DFT results

Q: What does DFT-r2SCAN give for Ba2Au2SnSbGe4 (Amm2, #38)?
A: The formation energy per atom is -0.5 eV per atom.

Q: What does DFT-PBEsol give for magnesium cadmium selenide (Mg2Cd3Se5) (R3m, #160)?
A: The theoretical bandgap energy is 1.0 eV.

Q: What does rVV10 give for W3Se2Te4 (P3m1, #156)?
A: The theoretical bandgap energy is 0.4 eV.

Task: estimate the MACE-MPA-0 (machine-learned potential) result for yttrium ruthenium germanide (YRu2Ge2) (I4/mmm, #139) (on the lattice of CaRu2Ge2).
Answer: wavenumber of the lowest-lying optical phonon at the Brillouin zone centre (negative if imaginary) 71.01 cm^-1

Q: What does r²SCAN+D3(BJ) give for Zr2SnS5Te (P1, #1)?
A: The formation energy per atom is -1.3 eV per atom.

Task: estimate the DFT-r2SCAN result for Al6P2AsSb3 (P3m1, #156).
Answer: orientationally averaged effective hole mass (harmonic average) 0.300 m_e

Task: estimate the GW (G₀W₀@r²SCAN) result for AlBP2 (Pmn21, #31) (+2.4% uniaxial strain along [001], other dimensions held).
Answer: theoretical lowest direct band-gap energy E_dir 1.653 eV

Q: What does DFT-PBEsol give for LiScSn2O6 (R3)?
A: The wavenumber of the lowest-lying optical phonon at the Brillouin zone centre (negative if imaginary) is 166.7 cm^-1.

Q: What does OFR2 give for hexagonal WC (+3% biaxial strain in the (11-20) plane)?
A: The atomic volume is 11 A^3/atom.
As measured, unstrained WC (P-6m2) has a volume of 10.38 Å³/atom (diffraction).

Task: estimate the DFT-r2SCAN result for the Pd-Cu-Au-Zn compound Pd6CuAu2Zn3 (Cmmm, #65).
Answer: electronic DOS in a window of about ±0.4 eV centered on the Fermi energy 0.260 states/eV per atom, isotropic shear modulus μ (Hill approximation) 46.36 GPa, Hill Young's modulus E_H 127.0 GPa, ω_max(Γ) of the simulation cell 216.5 cm^-1, mixing energy relative to Pd2AuZn and Pd2CuZn in the P4/mmm structure 13.76 meV per atom and VRH Poisson's ratio 0.370

Task: estimate the DFT-HSE06 result for cobalt carbide (Co2C) (Pnnm, #58) (-1.5% biaxial strain in the (001) plane) (remark: without LO-TO splitting).
Answer: maximum zone-center phonon frequency (no LO-TO splitting) 703 cm^-1

Q: What does DFT-r2SCAN give for rubidium lithium bismuth antimonide (Rb4Li2BiSb) (Amm2, #38) (-1.5% uniaxial strain along [001])?
A: The elastic strain energy is 0.479 meV per atom and the axial stress under uniaxial loading (tensile positive) is -0.251 GPa.

Task: estimate the PET-OMat-S (machine-learned potential) result for YSc2In3N6 (P-3m1) (remark: without LO-TO splitting).
Answer: maximum zone-center phonon frequency (no LO-TO splitting) 588 cm^-1

Task: estimate the DFT-PBEsol result for WReS3Te (P3m1) (remark: doubtful: it includes the strain energy of another functional's geometry).
Answer: formation energy per atom -0.5 eV per atom

Task: estimate the DFT-HSE06 result for Si3C2Ge (I-4m2, #119) (+3% biaxial strain in the (100) plane).
Answer: theoretical bandgap energy 0.0 eV

Q: What does DFT-HSE06 give for vanadium phosphide (VP4) (C2/c, #15)?
A: The atomic volume is 15 A^3/atom.

Task: estimate the DFT-r2SCAN result for GePb3SiC4Sn (P1, #1).
Answer: formation energy per atom 0.9 eV per atom

Q: What does PET-OMat-S (machine-learned potential) give for the Ni-Ru-Cu compound NiRu3Cu8 (P-3m1, #164)?
A: The atomic volume is 12 A^3/atom.

Q: What does PET-MAD-S 1.6 (machine-learned potential) give for Lu2TeS (R3m, #160)?
A: The wavenumber of the lowest-lying optical phonon at the Brillouin zone centre (negative if imaginary) is 102.8 cm^-1.

Task: estimate the PET-MAD-S 1.6 (machine-learned potential) result for the Zn-Al compound Zn2Al (Cmmm, #65).
Answer: wavenumber of the lowest-lying optical phonon at the Brillouin zone centre (negative if imaginary) 93.95 cm^-1

Q: What does DFT-PBEsol give for Mg2In2O5 (R3m) (+3% uniaxial strain along [0001], other dimensions held)?
A: The total (electronic + ionic) dielectric constant is 15.

Q: What does PET-OMat-S (machine-learned potential) give for cesium rubidium lithium sulfide (CsRbLi2S2) (P4mm, #99)?
A: The wavenumber of the lowest-lying optical phonon at the Brillouin zone centre (negative if imaginary) is 65.14 cm^-1.

Task: estimate the DFT-HSE06 result for SrO2 (Cmcm) (remark: without LO-TO splitting).
Answer: maximum zone-center phonon frequency (no LO-TO splitting) 942 cm^-1
Experiment gives SrO2 (I4/mmm) a highest zone-centre phonon of 865 cm⁻¹ (powder, Raman).

Q: What does r²SCAN+SOC give for the Ni-Cu-Ga compound Ni2CuGa (P4/mmm, #123) (+2.25% shear strain between [110] and [001])?
A: The electronic DOS in a window of about ±0.2 eV centered on the Fermi energy is 0.315 states/eV per atom, the elastic strain energy is 2.297 meV per atom and the shearing stress is 2.875 GPa.

Q: What does DFT-r2SCAN give for indium aluminum nitride (InAl2N3) (P-3m1, #164) (+3% uniaxial strain along [1-100]) (remark: without LO-TO splitting)?
A: The maximum zone-center phonon frequency (no LO-TO splitting) is 719 cm^-1.

Q: What does DFT-r2SCAN give for ScZrAl4 (F-43m)?
A: The atomic volume is 18 A^3/atom.

Q: What does DFT (LDA) give for Al4AsSb3 (P3m1, #156)?
A: The atomic volume is 27 A^3/atom.

Q: What does DFT-HSE06 give for ScTaP2 (P4/mmm)?
A: The theoretical bandgap energy is 0.0 eV.

Q: What does DFT-r2SCAN give for BaAg2Si2 (I4/mmm)?
A: The formation energy per atom is -0.3 eV per atom.

Q: What does DFT-PBEsol give for the Sc-Ru-Pt compound Sc2RuPt (P4/mmm, #123) (+3% biaxial strain in the (100) plane)?
A: The wavenumber of the lowest-lying optical phonon at the Brillouin zone centre (negative if imaginary) is 115.1 cm^-1.

Q: What does MS2 give for aluminum arsenide (AlAs) (+3% shear strain between [001] and [110])?
A: The theoretical lowest direct band-gap energy E_dir is 2.565 eV.
When unstrained AlAs (F-43m) is measured, the smallest direct gap is 3.0 eV (298 K).

Q: What does MACE-MPA-0 (machine-learned potential) give for the Sr-Ir-Cd compound Sr2IrCd (Cm, #8) (+1.5% biaxial strain in the (001) plane)?
A: The elastic strain energy is 4.285 meV per atom and the average in-plane stress (tensile positive) is 1.227 GPa.